Calculations on L12 Mn3Ge (biaxially strained by -1% in the (001) plane) with PBEsol yield a mean density of states in a window of roughly ±0.2 eV centred on EF of 1.104 states/eV per atom, an average vF of 1.895 10⁵ m/s, a DOS spin polarization near EF of 62.36 %, a maximum spin magnetic moment on a single atom of 1.696 μB, an E(ε) − E(0) of 1.029 meV atom⁻¹ and a mean biaxial stress (tension positive) of -1.631 GPa. In the lab, unstrained Mn3Ge (Pm-3m) shows an ordered moment of 0.87 μB (powder, for Mn, saturation magnetisation per Mn).

Calculations on WO2 (Fm-3m) (at 10 GPa) with MS2 yield a mean density of states in a window of roughly ±0.2 eV centred on EF of 1.436 states/eV per atom and an average vF of 2.059 10⁵ m/s.

With LAK, we obtain for orthorhombic Al3GaInAs5 (Imm2) (remark: doubtful: it includes the strain energy of another functional's geometry) an E_form of -0.5 eV per atom.

With r2SCAN, we obtain for orthorhombic Al2Lu3Y3O2 (Fmmm) an atomic volume of 20 A^3/atom.

With r2SCAN+D3(BJ), we obtain for Cu2SnCl6 (R3) an electron effective mass of 0.51 m0.

With rMS-RPBEl, we obtain for Cu3AuIn8 (Pm-3m) an E_form of -0.1 eV per atom.

With GW (G0W0@PBEsol), we obtain for VP2 (P6/mmm) a calculated E_gap of 0.0 eV.

With LDA, we obtain for cubic AlIrRuHf (F-43m) (under uniaxial strain of +1% in the [111] direction) an E(ε) − E(0) of 1.332 meV atom⁻¹ and a uniaxial tensile stress (negative in compression) of 3.098 GPa.